Simulation summary

AlNbO4 (I-4m2); SevenNet-l3i5 (machine-learned potential) (remark: without LO-TO splitting); highest optical phonon frequency at Γ: 646 1/cm
MnSe (Fm-3m); r2SCAN meta-GGA (remark: without LO-TO splitting); highest optical phonon frequency at Γ: 128 1/cm
Sn$_{3}$Ge$_{4}$Te$_{7}$ (#12); PET-MAD-S 1.6 (machine-learned potential) (remark: without LO-TO splitting); highest optical phonon frequency at Γ: 143 1/cm
L12 Pt$_{3}$Ti (#221), biaxially strained by +2.4% in the (001) plane; AM05 (remark: doubtful: the differences between the cells may be largely numerical noise or rounding; without LO-TO splitting); highest optical phonon frequency at Γ: 190 1/cm
ZrTi3O8 (P2), at 15 GPa; r2SCAN meta-GGA (remark: without LO-TO splitting); highest optical phonon frequency at Γ: 826 1/cm
PdPt$_{2}$Fe (#47); EAM (force field) (remark: without LO-TO splitting); highest optical phonon frequency at Γ: 215 1/cm
Sc3AlGe (Pm-3m); GGA-PBE (remark: without LO-TO splitting); highest optical phonon frequency at Γ: 374 1/cm
Al$_{7}$P$_{4}$As$_{2}$Sb (#8); GFN1-xTB (tight binding) (remark: without LO-TO splitting); highest optical phonon frequency at Γ: 435 1/cm
α-Sn; LAK (remark: without LO-TO splitting); highest optical phonon frequency at Γ: 180 1/cm; vs observed: Sn (diamond cubic (alpha-Sn), Fd-3m): highest zone-centre phonon = 198 cm⁻¹ (film, 300 K, Raman spectroscopy)
Au$_{2}$Li (#191); PET-OMat-S (machine-learned potential) (remark: without LO-TO splitting); highest optical phonon frequency at Γ: 169 1/cm
Lu$_{2}$ZnS$_{4}$ (#227); PET-OMAD-S (machine-learned potential) (remark: without LO-TO splitting); highest optical phonon frequency at Γ: 349 1/cm
NiPdSi2 (P21/m); SevenNet-0 (machine-learned potential) (remark: without LO-TO splitting); highest optical phonon frequency at Γ: 349 1/cm
hcp Ni, uniaxial strain ε = +0.8% along [1$\bar{1}$00]; GGA-PBEsol (remark: without LO-TO splitting); highest optical phonon frequency at Γ: 306 1/cm
HfMg$_{4}$N$_{4}$ (#215); TPSS (remark: without LO-TO splitting); highest optical phonon frequency at Γ: 665 1/cm
FeTi (#221), biaxially strained by +3.6% in the (001) plane; PET-OMat-S (machine-learned potential) (remark: without LO-TO splitting); highest optical phonon frequency at Γ: 208 1/cm
SnCuAg$_{2}$ (#187); PET-MAD-S 1.6 (machine-learned potential) (remark: without LO-TO splitting); highest optical phonon frequency at Γ: 190 1/cm